Computed values

* gallium(III) sulfide (space group Imm2, orthorhombic), +1% isotropic strain within the (001) plane: GGA-PBEsol (remark: without LO-TO splitting) highest optical phonon frequency at Γ 392 cm⁻¹; vs experiment: unstrained Ga2S3 (Cc): highest zone-centre phonon = 407 cm⁻¹ (powder, Raman scattering)
* CsRbHgTe (space group F-43m, cubic): SevenNet-0+D3(BJ) (machine-learned potential) (remark: without LO-TO splitting) highest optical phonon frequency at Γ 69 cm⁻¹
* BeZn2S3 (space group P3m1, trigonal), under 1 GPa: CHGNet 0.3.0 (machine-learned potential) (remark: without LO-TO splitting) highest optical phonon frequency at Γ 575 cm⁻¹
* ordered Ge0.5Si0.5O2 (space group Cmmm, orthorhombic): vdW-DF (remark: without LO-TO splitting) highest optical phonon frequency at Γ 826 cm⁻¹
* Sr4ZnIn (space group P4/mmm, tetragonal), under uniaxial strain of -2.4% in the [001] direction: SevenNet-0 (machine-learned potential) (remark: without LO-TO splitting) highest optical phonon frequency at Γ 97 cm⁻¹
* quartz (silica) (space group P3221, trigonal), under uniaxial strain of +1.5% in the [0001] direction: GGA-PBEsol (remark: without LO-TO splitting) highest optical phonon frequency at Γ 1138 cm⁻¹; vs experiment: unstrained SiO2 (P3221): highest zone-centre phonon = 1157 cm⁻¹ (1.5 K, infrared reflectivity fit)
* WTaGeSi3 (space group Amm2, orthorhombic): GGA-PBEsol (remark: without LO-TO splitting) highest optical phonon frequency at Γ 383 cm⁻¹
* LaRh2Si2N (space group I4/mmm, tetragonal), +3% isotropic strain within the (100) plane: HISS (remark: without LO-TO splitting) highest optical phonon frequency at Γ 898 cm⁻¹
* ordered Cd0.5Zn0.5S0.5Se0.5 (space group P3m1, trigonal), -1.6% isotropic strain within the (0001) plane: r²SCAN (remark: without LO-TO splitting) highest optical phonon frequency at Γ 336 cm⁻¹
* Ba2ScO3 (space group Immm, orthorhombic), under uniaxial strain of +0.75% in the [001] direction: r²SCAN (remark: without LO-TO splitting) highest optical phonon frequency at Γ 448 cm⁻¹
* CuHg2AlSe4 (space group I-4, tetragonal): LDA (remark: without LO-TO splitting) highest optical phonon frequency at Γ 355 cm⁻¹
* TaNb7 (space group P4/mmm): GGA-PBEsol (remark: without LO-TO splitting) highest optical phonon frequency at Γ 218 cm⁻¹
* ScCN2F (space group Cmcm, orthorhombic): GGA-PBEsol (remark: without LO-TO splitting) highest optical phonon frequency at Γ 2102 cm⁻¹
* AlB2P2Sb (space group P3m1, trigonal): BEEF-vdW (remark: without LO-TO splitting) highest optical phonon frequency at Γ 690 cm⁻¹
* HfRuRh2B (space group P4/mmm): MACE-MPA-0 (machine-learned potential) (remark: without LO-TO splitting) highest optical phonon frequency at Γ 586 cm⁻¹
* ordered SbGaS2.5Se0.5 (space group C2, monoclinic): GGA-PBEsol (remark: without LO-TO splitting) highest optical phonon frequency at Γ 368 cm⁻¹
* Al2Ga2P2AsSb (space group Pmm2): HSE (remark: without LO-TO splitting) highest optical phonon frequency at Γ 416 cm⁻¹
* PbBiO2F (space group P21/m), +1.5% uniaxial strain along [001], other dimensions held: GGA-PBEsol (remark: without LO-TO splitting) highest optical phonon frequency at Γ 461 cm⁻¹
* Pb5ZnSe6 (space group C2/m, monoclinic): PET-MAD-S 1.6 (machine-learned potential) (remark: without LO-TO splitting) highest optical phonon frequency at Γ 155 cm⁻¹
* W4S3Se5 (space group P3m1), +1.2% biaxial strain in the (0001) plane: rVV10 (remark: without LO-TO splitting) highest optical phonon frequency at Γ 389 cm⁻¹
* MgCd2O3 (space group P-3m1, trigonal), +0.75% isotropic strain within the (0001) plane: GGA-PBEsol (remark: without LO-TO splitting) highest optical phonon frequency at Γ 490 cm⁻¹
* Ir4NiAu (space group P4/mmm, tetragonal): r²SCAN (remark: without LO-TO splitting) highest optical phonon frequency at Γ 237 cm⁻¹
* Ta3Se (space group Pm-3n, cubic): HSE03 (remark: without LO-TO splitting) highest optical phonon frequency at Γ 246 cm⁻¹
* InPS3Se (space group P1, triclinic), +3% uniaxial deformation along [001], cell otherwise fixed: r²SCAN (remark: without LO-TO splitting) highest optical phonon frequency at Γ 538 cm⁻¹
* HfNb3C2P2 (space group P3m1, trigonal): r²SCAN (remark: without LO-TO splitting) highest optical phonon frequency at Γ 596 cm⁻¹
* TiNb2Si2 (space group P4/mbm): PET-MAD-S 1.6 (machine-learned potential) (remark: without LO-TO splitting) highest optical phonon frequency at Γ 444 cm⁻¹
* Sr2HgI4 (space group R-3m, rhombohedral): r2SCAN+rVV10 (remark: without LO-TO splitting) highest optical phonon frequency at Γ 158 cm⁻¹
* PdSnF6 (space group R-3m, rhombohedral): GGA-PBEsol (remark: without LO-TO splitting) highest optical phonon frequency at Γ 560 cm⁻¹
* open-framework silicon (Si24) (space group Cmcm, orthorhombic), [010], [001] shear strain component = +2.25%: spline MEAM (force field) (remark: without LO-TO splitting) highest optical phonon frequency at Γ 614 cm⁻¹; vs experiment: unstrained Si (Fd-3m): highest zone-centre phonon = 520 cm⁻¹ (Raman scattering)
* molybdenum diselenide (space group R-3m, rhombohedral): rVV10 (remark: without LO-TO splitting) highest optical phonon frequency at Γ 280 cm⁻¹; vs experiment: MoSe2 (monolayer, P63/mmc): highest zone-centre phonon = 355.1 cm⁻¹ (monolayer, 4 K, near-resonant Raman)
* MgCdZn4Se2Te4 (space group C222, orthorhombic), [100], [010] shear strain component = +1.2%: r²SCAN (remark: without LO-TO splitting) highest optical phonon frequency at Γ 288 cm⁻¹
* Mg2Zn3O5 (space group I-4m2), at 3 GPa: GGA-PBEsol (remark: without LO-TO splitting) highest optical phonon frequency at Γ 626 cm⁻¹